Calculated properties

Crystal, Symmetry, System, Theory, Remark, Result, measured
CrTa2Ti2, P-1, -, HSE06 hybrid DFT, -, mean density of states in a window of roughly ±0.4 eV centred on EF 0.840 states/eV per atom, -
MoN2Nb, Pnnm, -, DFT (PBEsol), -, formation energy from the elements -0.9 eV/atom, -
MgTe, F-43m, "-3.6% uniaxial strain along [001], other dimensions held", PET-OMat-S+D3(BJ) (machine-learned potential), -, energy difference ΔE with respect to the unstrained lattice 5.512 meV per atom; applied uniaxial stress (σ > 0 for tension) -1.511 GPa, -
As3Ba, C2/m, -, r2SCAN+rVV10+SOC, doubtful: it includes the strain energy of another functional's geometry, formation energy from the elements -0.8 eV/atom, -
CuScSe2, P4/mmm, -, DFT-LDA, -, V/N 18 A^3/atom, -
Ba2Cd2O2SeTe, P3m1, -, r2SCAN meta-GGA, -, formation energy from the elements -1.8 eV/atom, -
CoFe3Nb2, R-3m, -, DFT (PBEsol), -, lattice constant a 4.684 angstrom; lattice parameter c 11.75 angstrom; theoretical density 9.195 g/cm^3; mean distance to the closest neighbouring atom 2.485 angstrom, -
BeAg2I2Br2, Fmm2, -, GFN1-xTB (tight binding), -, CBM effective mass 0.44 m₀, -
chalcostibite CuS2Sb, -, at 6 GPa, r2SCAN meta-GGA, -, lattice constant a 5.908 angstrom; b-axis lattice constant 3.698 angstrom; lattice parameter c 14.03 angstrom; theoretical density 5.405 g/cm^3; mean distance to the closest neighbouring atom 2.287 angstrom; shortest bond length from Cu to its first coordination sphere 2.222 angstrom, "CuS2Sb (Pnma): a = 6.018, b = 3.796, c = 14.495 Å (diffraction, on the paper's own axes); CuS2Sb (orthorhombic, Pnma) at ambient pressure: density 4.98 g/cm³"
MgO2Sr, P3_121, -, MACE-MPA-0 (machine-learned potential), -, incompressibility 83 GPa, -
Ag2InScTi2, I4mm, -, optB88-vdW, -, net magnetic moment μ 0.3 μB per atom, -
CsCl-type CoSi, Pm-3m, -, r2SCAN+SOC, -, net magnetic moment μ 0.5 μB per atom, -
Ni2Pt7, P-31m, at 2.5 GPa, HSE06 hybrid DFT, -, V/N 14 A^3/atom, -
AlMn3Zn2, Cmmm, -, r2SCAN meta-GGA, -, V/N 14 A^3/atom, -
C3MoSi2, I-4m2, -, PBEsol+DMFT, -, calculated VBM–CBM gap 0.0 eV, -
ordered Cd0.25Zn0.75Se0.75Te0.25, R3m, -, HSE12, -, calculated VBM–CBM gap 1.8 eV, -
I2O4Pb3Se, Amm2, -, DFT-LDA, -, calculated smallest direct gap 1.550 eV, -
Al2O4Sr, Pnma, at 5 GPa, HSE06 hybrid DFT, -, calculated VBM–CBM gap 6.3 eV, Al2O4Sr (P21) at ambient pressure: optical gap 6.5 eV (onset of fundamental absorption in VUV spectra)
AsBr3Cd3, Pm, -, HSE06 hybrid DFT, -, calculated smallest direct gap 1.624 eV, -
BaNi2Pb2O7, I4/mmm, on the lattice of BaNi2Sn2O7, r2SCAN meta-GGA, without LO-TO splitting, highest-frequency Γ mode without LO–TO splitting 737 1/cm, -
Hf2Ag, I4/mmm, -, r2SCAN meta-GGA, -, V/N 20 A^3/atom, -
AlAs4GaInV, Pm, +0.8% uniaxial strain along [100], r2SCAN0, -, net magnetic moment μ 0.2 μB per atom, -
H6RuSr2, Fm-3m, "+3% biaxial strain in the (001) plane, other dimensions held", DFT (PBEsol), -, energy difference ΔE with respect to the unstrained lattice 8.255 meV per atom; mean biaxial stress (tension positive) 3.516 GPa, -
GaIn4La6Zn, I4/mmm, -, SevenNet-l3i5 (machine-learned potential), -, incompressibility 44 GPa, -